Q: What does GFN1-xTB (tight binding) give for tetragonal CoNiSi<sub>4</sub> in P4/mmm (-1% (001) biaxial strain)?
A: The cell volume per atom is 14.1 Å³ per atom.

Q: What does DFT-PBE give for tetragonal HfZr<sub>2</sub>TiO<sub>8</sub> in I-4 (+1.5% (110) biaxial strain)?
A: The cell volume per atom is 11.3 Å³ per atom.

Experiment gives Ag (Fm-3m) a volume of 17.05 Å³/atom (293 K, diffraction).
Q: What does rev-vdW-DF2 give for fcc silver?
A: The cell volume per atom is 17.3 Å³ per atom.

Task: estimate the DFT-PBE result for Rb2BrI in P4/mmm.
Answer: cell volume per atom 41.1 Å³ per atom

Task: estimate the PET-OMAD-S (machine-learned potential) result for α-germanium nitride.
Answer: cell volume per atom 12.4 Å³ per atom

Task: estimate the DFT (LDA) result for rhombohedral TiVO<sub>3</sub> in R3c (remark: not the ground state).
Answer: cell volume per atom 9.5 Å³ per atom

In experiments on Zn3P2 (P42/nmc), the volume is 18.59 Å³/atom (diffraction).
Task: estimate the SevenNet-0 (machine-learned potential) result for α-zinc phosphide.
Answer: cell volume per atom 18.9 Å³ per atom

Q: What does MACE-MPA-0 (machine-learned potential) give for tetragonal TiMoCu<sub>2</sub> in P4mm?
A: The cell volume per atom is 14.0 Å³ per atom.